Calculated properties

Calculations on Cu6InBi (Pmm2) (+1.2% biaxial strain in the (001) plane) with PET-OMat-S (machine-learned potential) yield an energy relative to the unstrained cell of 1.456 meV/atom and a mean in-plane stress, positive in tension of 1.242 GPa.
With PBE+U, we obtain for Eu2NiSi12 (europium nickel silicide) (P4/nbm) a net moment of 0.94 μB/atom.
Calculations on Sr2ZrTiO6 (strontium zirconium titanium oxide) (Amm2) with PBE+U yield a calculated smallest direct gap of 3.374 eV.
Experimentally, BN (P63/mmc) has a band gap of 6.4 eV (hexagonal, approximate). With LDA, we obtain for h-BN (P63/mmc) (started as P63/mmc) a calculated band gap of 3.35 eV.
Calculations on Sc6GaN7 (scandium gallium nitride) (R-3m) with PBEsol yield an energy of formation of -1.82 eV/atom.
Calculations on Li2 O6 P1 Sb1 (R-3) with vdW-DF-C09 yield an elastic constant C13 of 133.7 GPa, an elastic constant C33 of 235.7 GPa, an elastic constant C44 of 137.5 GPa, a Poisson's ratio (Hill average) of 0.241, a longitudinal speed of sound in a polycrystal of 7.949 km/s and a transverse speed of sound in a polycrystal of 4.644 km/s.
With r2SCAN, we obtain for intermetallic BaAl4 (I4/mmm) (ε_biax = +1.5% in the (001) plane) a volume of 24.1 Å³/atom.
As measured, MgZn2O3 (alloy, P63mc) has a band gap of 3.99 eV (film, optical transmission). Calculations on MgZn2O3 (magnesium zinc oxide) (Cm) (Cm-type order, 50% pairs of dissimilar atoms) with HSE06@PBE yield a calculated smallest direct gap of 3.507 eV.
Calculations on RhCoAl2 (P4/mmm) with SevenNet-0 (machine-learned potential) yield a shear modulus (Hill average) of 52.47 GPa, a Young's modulus (Hill average) of 144.0 GPa, an elastic constant C11 of 236.1 GPa, an elastic constant C12 of 160.5 GPa, an elastic constant C13 of 167.7 GPa and an elastic constant C33 of 224.6 GPa.
With AM05, we obtain for intermetallic CuNi7 (Fm-3m) (remark: doubtful: it includes the strain energy of another functional's geometry) an energy of formation of 0.01 eV/atom.
With PBE+U, we obtain for Rb2NiSn2O6 (rubidium nickel tin oxide) (C222_1) a volume of 19.7 Å³/atom.
Calculations on strontium nitride chloride (R-3m) (ε_biax = -4.5% in the (0001) plane) with LAK yield a calculated smallest direct gap of 2.153 eV.